At the DFT-PBEsol level, Cd$_{5}$MgS$_{5}$Se (space group P3m1) shows a volumetric mass density of 4.574 g/cm³, a mean nearest-neighbour distance of 2.516 Å, a lattice parameter a of 4.141 Å, a lattice constant c of 20.18 Å and an average distance from the Mg site to its 4 nearest neighbors of 2.475 Å. At the DFT-PBEsol level, InAlP2 (space group P-4m2) (-2% uniaxial strain along [001]) shows a lattice parameter a of 4.036 Å, a lattice constant c of 5.551 Å, a volumetric mass density of 3.741 g/cm³, a mean nearest-neighbour distance of 2.416 Å, a shortest P–X distance (X in the first shell) of 2.381 Å and a longest P–X distance (X = first-shell neighbor) of 2.522 Å. At the DFT-PBEsol level, CaCu5-type lanthanum pentanickel (space group P6/mmm) (pressure: 4 GPa) shows a volume strain ε$_{V}$ of -2.412 %. In the lab, unstrained SrCu2Ga (R-3m) shows a volume of 20.96 Å³/atom (diffraction). At the PET-MAD-S 1.6 (machine-learned potential) level, SrCu$_{2}$Ga (space group R$\bar{3}$m) (-0.5% uniaxial deformation along [0001]) shows a volume per atom of 20.6 Å³/atom. At the DFT (LDA) level, MgCdHgSe$_{3}$ (space group P3m1) shows an E$_{form}$ of -0.63 eV atom⁻¹. At the DFT-PBEsol level, InGaAlSb$_{3}$ (space group P3m1) (-1.2% equibiaxial strain in (0001)) shows a lattice strain perpendicular to the (0001) planes of 0.676 %. At the DFT-PBE level, Mg2Cd4Se3Te3 (space group P3m1) (on the lattice of Mg2Zn4Se3Te3) shows a CBM effective mass of 0.12 mₑ. According to WC, VW$_{2}$MoSi$_{8}$ (space group P2/m) (+1% equibiaxial strain in (010)) has a density of states within about 0.4 eV of the Fermi energy of 0.252 states/eV per atom. In the lab, Cs2NaCrF6 (Fm-3m) shows a = 8.706 Å (cubic elpasolite, high-pressure form). At the DFT-PBE level, Cs2NaCrF6 (space group Fm-3m) shows a volumetric mass density of 4.385 g/cm³, a mean nearest-neighbour distance of 2.242 Å, a lattice parameter a of 8.832 Å and an average distance from the Cs site to its 12 nearest neighbors of 3.133 Å. At the RPBE level, Ba2Co2OS2F2 (space group I4/mmm) shows a density of states within about 0.2 eV of the Fermi energy of 0.376 states/eV per atom, a degree of spin polarisation around E$_{F}$ of -49.49 % and a largest atomic spin magnetic moment of 2.362 μ_B. When unstrained SrTiO3 (cubic perovskite, Pm-3m) is measured, the highest zone-centre phonon is 546.1 cm⁻¹ (single crystal, 300 K, FTIR reflectivity). According to rigid-ion Morse (force field), cubic strontium titanium trioxide (space group Pm$\bar{3}$m) (+3% [001] uniaxial strain, lateral dimensions fixed) (remark: without LO-TO splitting) has a highest phonon wavenumber at q = 0 (without LO–TO splitting) of 669 cm⁻¹. At the DFT-PBE level, MgZn$_{2}$Te$_{3}$ (space group P3m1) (pressure: 2 GPa) shows a lattice parameter a of 4.368 Å, a lattice constant c of 10.79 Å, a volumetric mass density of 5.011 g/cm³ and a mean nearest-neighbour distance of 2.659 Å. According to PET-OMat-S (machine-learned potential), trimanganese tellurate (Mn$_{3}$TeO$_{6}$) (space group R3) has a C44 of 43.38 GPa, a VRH Poisson's ratio of 0.331, a v$_{L}$ (polycrystal) of 6.058 km s⁻¹, a transverse acoustic velocity v$_{T}$ in polycrystalline form of 3.047 km s⁻¹ and a θ$_{D}$ from the mean sound velocity of 442.0 K. According to PET-OMat-S (machine-learned potential), LaPd$_{2}$ (space group P6/mmm) (+2% equibiaxial strain in (0001)) has a ΔE vs. the undeformed cell of 8.096 meV/atom and an average of the two in-plane principal stresses (tension taken as positive) of 2.842 GPa. According to DFT-PBEsol, a nanosheet of niobium(IV) telluride (NbTe$_{2}$) has a mean nearest-neighbour distance of 2.781 Å, a thickness between the outermost atoms of 3.684 Å, a lattice parameter a of 3.609 Å and an average distance from the Nb site to its 6 nearest neighbors of 2.781 Å. In the lab, Cu0.75Ni0.25 (alloy, Fm-3m) shows a band gap of 0 eV (metallic, no gap). At the DFT (LDA) level, NiCu$_{3}$ (space group Pmmm) shows a theoretical E$_{gap}$ of 0.00 eV. According to DFT-PBEsol, CsRbGe$_{2}$Br$_{6}$ (space group Pm) (remark: doubtful) has a hole effective mass m$_{h}$* harmonically averaged over directions of 2.195 mₑ. At the DFT-PBEsol level, Ti$_{2}$NbVO$_{8}$ (space group Cm) shows a magnetization M of 0.16 μ_B/atom. According to B3LYP, α-anhydrous beryllium sulfate has a theoretical E$_{gap}$ of 9.27 eV. At the DFT-PBEsol level, dyscrasite (Ag$_{3}$Sb) (space group Pmm2) shows a density of states within about 0.2 eV of the Fermi energy of 0.282 states/eV per atom and an average Fermi velocity of 9.553 10⁵ m/s. At the DFT-PBEsol level, Co$_{3}$NiSi$_{4}$ (space group R3) (-3% uniaxial deformation along [1$\bar{1}$00]) shows a volume per atom of 10.5 Å³/atom. According to DFT-r2SCAN, LaPd$_{2}$In (space group P6$_{3}$/mmc) (pressure: 4 GPa) (remark: doubtful: the average over energy may be far from the value at the Fermi level itself, and can even change the other way) has a density of states within about 0.2 eV of the Fermi energy of 0.498 states/eV per atom. At the MACE-MPA-0 (machine-learned potential) level, V$_{6}$Zn$_{2}$CSe (space group P4/mmm) shows a lowest ω$_{opt}$(Γ) (< 0 if imaginary) of -185.4 cm⁻¹. At the DFT-PBE level, half-Heusler LiInSn (space group F-43m) (remark: doubtful) shows a density of states within about 0.2 eV of the Fermi energy of 0.072 states/eV per atom. At the SCAN level, ReO3-type aluminium trifluoride (+1.5% uniaxial deformation along [001]) shows a ΔE vs. the undeformed cell of 1.360 meV/atom and an axial stress under uniaxial loading (tensile positive) of 4.671 GPa. According to PBE+U, orthorhombic Tl₂CoAlF₇ (space group No. 74) has a largest atomic spin magnetic moment of 2.810 μ_B. Experimentally, SiO2 (P3221) has a volume of 12.56 Å³/atom (298 K, diffraction). According to BKS (force field), α-quartz SiO2 (space group P3221) has a volume per atom of 12.7 Å³/atom. At the optB88-vdW level, W2MoV3Si3 (space group I4mm) shows a density of states within about 0.2 eV of the Fermi energy of 0.687 states/eV per atom. According to DFT-r2SCAN, PbGeC$_{2}$ (space group P$\bar{4}$m2) (-2% uniaxial deformation along [110]) has a theoretical direct gap E$_{g}$,dir of 0.447 eV. At the DFT-PBE level, CaTiAsCl (space group Pmm2) (remark: doubtful: the run may have ended in a false, metastable or unconverged electronic or spin state) shows a density of states within about 0.2 eV of the Fermi energy of 1.067 states/eV per atom, an average Fermi velocity of 1.980 10⁵ m/s and a largest atomic spin magnetic moment of 0.000 μ_B. Experiment gives unstrained Cr3Si (A15, Pm-3n) a band gap of 0 eV (metallic, no gap). At the DFT-PBEsol level, trichromium silicide (Cr$_{3}$Si) (space group Fm$\bar{3}$m) (+3% equibiaxial strain in (110)) (remark: doubtful) shows a theoretical E$_{gap}$ of 0.00 eV. At the DFT-r2SCAN level, Ba2OsAlO6 (space group Fm-3m) (remark: not the ground state) shows a volume per atom of 12.4 Å³/atom.